Compound & Symmetry & Case & Method & Remark & Result & experiment \\
\hline
Cu$_3$BiS$_4$ & Pmn2$_1$, No. 31 & (010) surface plane, 13.0 Å film & GGA-PBEsol & - & density of states within about 0.2 eV of the Fermi energy 0.727 states/eV per atom & - \\
FeCoAl & P3m1, No. 156 & neutral iron vacancy (8-fold site), 36-atom cell, from the pure elements & SevenNet-0 (machine-learned potential) & - & formation enthalpy 2.2 eV & - \\
Mg$_2$Pt$_9$Ag & P4/mmm, No. 123 & substitutional zinc impurity at the magnesium site, 1 in 4 & rev-vdW-DF2 & doubtful: it includes the strain energy of another functional's geometry & energy of substitution 1.1 eV & - \\
Ba2ZnAl2 & C2/m & Au substituting for Zn, 1 in 7 & r²SCAN & - & length of lattice vector a 8.327 Å; b 10.44 Å; length of lattice vector c 4.359 Å; mean dopant–neighbour distance over the 4 closest atoms 2.576 Å; change in average atomic volume -0.215 % & - \\
NaCdSbS3 & C2/c & (001) surface, 16.5 Å film & HSE & - & γ$_{surf}$ 0.1 J/m² & - \\
BiNbO4 & P-1 & Pt substituting for Bi (7-fold site), 25% Pt & r²SCAN & - & net spin magnetisation per cell 1 μB; maximum local spin moment 0.443 μB & - \\
CuZrP$_2$ & P4/nmm, No. 129 & (100) surface plane, 8.9 Å film & HSE & - & calculated electronic band gap 0.0 eV & - \\
AgCrTiS$_4$ & I2$_1$2$_1$2$_1$, No. 24 & - & GGA-PBEsol & - & length of lattice vector a 7.126 Å; b 7.224 Å; length of lattice vector c 10.01 Å & - \\
SrMgAg & P4/nmm, No. 129 & (100) surface plane, 9.1 Å film & r²SCAN & - & γ$_{surf}$ 0.6 J/m² & - \\
Ba$_2$RhPdGa & P4/nmm, No. 129 & - & vdW-DF2 & doubtful: it includes the strain energy of another functional's geometry & formation energy from the elements -0.7 eV/atom & - \\
Pt$_6$ZnSb & P4/mmm, No. 123 & neutral platinum vacancy (next to 8 Pt and 4 Zn), 32-atom cell & GGA-PBEsol & - & density of states within about 0.4 eV of the Fermi energy 0.511 states/eV per atom & - \\
NbGe2 & P6422 & (0001) surface, 13.5 Å film & r2SCAN+SOC & - & density of states within about 0.2 eV of the Fermi energy 0.639 states/eV per atom & - \\
La2PtPd & R-3m & (11-20) surface, 6.3 Å film & r²SCAN & - & density of states within about 0.2 eV of the Fermi energy 0.619 states/eV per atom & - \\
Cs$_2$Pb$_2$STe$_2$ & C2/m, No. 12 & (010) surface plane, 5.2 Å film & HSE & - & calculated electronic band gap 2.2 eV & - \\
CsLiCd3O4 & Cm & (010) surface, 3.7 Å film & r²SCAN & - & γ$_{surf}$ 0.5 J/m² & - \\
Y6Rh5Cu & Cmmm & (010) surface, 21.5 Å film & GGA-PBEsol & - & work function φ 3.5 eV & - \\
CaAgBi & P6$_3$mc, No. 186 & (10$\bar{1}$0) surface plane, 16.7 Å film & r²SCAN & - & γ$_{surf}$ 0.8 J/m² & - \\
Y2PdGe & P21/m & - & HSEsol & - & calculated electronic band gap 0.0 eV & - \\
HfV$_2$O$_6$ & C2/m, No. 12 & - & HSE & - & length of lattice vector a 10.41 Å; b 3.388 Å; length of lattice vector c 7.019 Å & - \\
Ta4IrCo & P4/mcc & (101) surface, 9.8 Å film & HISS & - & density of states within about 0.2 eV of the Fermi energy 0.697 states/eV per atom & - \\
HgB$_2$SnO$_6$ & R$\bar{3}$, No. 148 & neutral boron vacancy, 40-atom cell & GW (G0W0 from r2SCAN) & - & calculated occupied-unoccupied gap 2.023 eV & - \\
CoNbGe$_2$ & P4/nmm, No. 129 & (100) surface plane, 9.2 Å film & vdW-DF3-opt2 & doubtful: it includes the strain energy of another functional's geometry & γ$_{surf}$ 2.1 J/m² & - \\
Pd$_2$Ag$_2$Al & I4/mmm, No. 139 & (110) surface plane, 6.1 Å film & HSE & doubtful: it includes the strain energy of another functional's geometry & γ$_{surf}$ 1.1 J/m² & - \\
MnPt$_2$Ag & P2/m, No. 10 & substitutional gold impurity at the platinum site, 1 in 16 & PBEsol+DMFT & - & maximum long-time d-shell magnetic moment in the paramagnetic phase 3.931 μB; largest instantaneous d-electron local moment 4.038 μB & - \\
Cu$_3$Sn & I4/mmm, No. 139 & (100) surface plane, 9.6 Å film & r²SCAN & - & density of states within about 0.2 eV of the Fermi energy 0.286 states/eV per atom & - \\
Ba$_3$AlN$_3$ & P6$_3$/m, No. 176 & neutral aluminum self-interstitial, 42-atom cell & HSE & doubtful & calculated width of the largest electronic gap close to E$_F$ 0.475 eV & - \\
Sb$_2$SnTe$_3$Se$_2$ & P1, No. 1 & - & r2SCAN+D3(BJ) & - & m$_h$* (harmonic average over directions) 0.697 m_0; mixing enthalpy with respect to P1 Sb$_2$SnSe$_5$ and P1 Sb$_2$SnTe$_5$ -12.14 meV atom⁻¹ & - \\
rock-salt MgSe & Fm$\bar{3}$m, No. 225 & substitutional chromium impurity at the magnesium site, 1 in 16 & HSEsol & doubtful: the run may have ended in a false, metastable or unconverged electronic or spin state & calculated width of the largest electronic gap close to E$_F$ 1.226 eV; calculated occupied-unoccupied gap 0.480 eV & undoped MgSe (zincblende, F-43m): band gap = 4.0 eV \\
Zr$_2$PdAl$_3$ & R$\bar{3}$m, No. 166 & substitutional vanadium impurity at the zirconium site, 1 in 8 & r²SCAN & - & energy of substitution 0.6 eV & - \\
YAuSi & Cmc21 & - & PET-OMAD-S (machine-learned potential) & - & volume 20 Å³ per atom & YAuSi (P63mc): volume = 20.03 Å³/atom (diffraction) \\
Co2Al & Cmmm & (100) surface, 8.0 Å film & optB88-vdW & - & magnetization M 0.7 μ_B/atom & - \\
Ga$_4$NP$_2$As & P3m1, No. 156 & (11$\bar{2}$0) surface plane, 9.3 Å film & GGA-PBEsol & doubtful: the reference from which the result counts may be unsound & γ$_{surf}$ 0.3 J/m² & - \\